Simulation summary

linear response in r2SCAN predicts that V4CAs3 in #194 (spin-orbit: if heavy) has an electron-phonon coupling constant λ of 0.31.
r2SCAN+D4 predicts that PtS2 in #166 has an atomic volume of 20.0 Å³/atom. Experiment gives PtS2 (P-3m1) a volume of 18.26 Å³/atom (diffraction).